DFT results

| Crystal | Symmetry | System | Theory | Remark | Result | lab value |
|---|---|---|---|---|---|---|
| Mg$_{2}$ZnS$_{3}$ | Cc | Au$_{\mathrm{Zn}}$ defect | the study of a defect (r2SCAN, against HSE06's band edges) | - | defect formation energy at mid-gap under the most favorable growth conditions 1.05 eV | - |
| KDyZnSe$_{3}$ | Cmcm | - | r2SCAN+rVV10 | - | ΔE$_{f}$ -1.63 eV atom⁻¹ | - |
| LaN (lanthanum nitride) | I4mm | - | HSE | - | computed band-gap energy 0.84 eV | - |
| BaCaAlF$_{7}$ | P2/c | - | HSE | - | computed band-gap energy 9.50 eV | - |
| stolzite (lead tungstate) | - | - | HSE | - | computed minimum vertical gap between the valence and conduction bands 4.44 eV; computed E$_{gap}$ with SO coupling 4.07 eV | optical gap = 4.3 eV (exciton peak from polarized reflectivity), band gap = 4.7 eV (thermoluminescence and photocurrent) |
| SmPd5As | P4/mmm | - | r²SCAN | 4f moments left out | magnetic moment per atom 0.00 Bohr magnetons per atom | - |
| Ca$_{3}$Ni$_{2}$Ga$_{3}$ | Cmcm | - | r²SCAN | - | volume per atom 20.6 A^3/atom | - |
| CuGa$_{3}$As$_{2}$Te$_{2}$ | P$\bar{4}$m2 | Ag$_{\mathrm{i}}$ defect | the study of a defect (r2SCAN+rVV10, against HSE06's band edges) | - | defect formation energy at mid-gap under the most favorable growth conditions 1.40 eV; interstitial formation energy at mid-gap (elemental reference) 1.40 eV | - |
| TaW | Cmmm | (010) face | the study of adsorption in HSE06 (starting from r2SCAN's structures) | - | HSE06-calculated oxygen adsorption energy ΔE_O -2.249 eV | - |
| GdTlNa2Cl6 (001) surface | P2_1 | - | r²SCAN | - | valence band maximum below the vacuum level 7.28 eV | - |
| foordite tin niobate | - | - | HSE06 (on a learned potential's structures, which DFT didn't relax again where its forces were small, with any size correction from that potential's own relaxations, and in HSE06's lattice) | - | lowest barrier to long-range interstitial Cu migration with the HSE06 hybrid functional 0.376 eV | - |
| NbNiAl | Amm2 | - | r²SCAN | - | ΔE$_{f}$ -0.47 eV atom⁻¹ | - |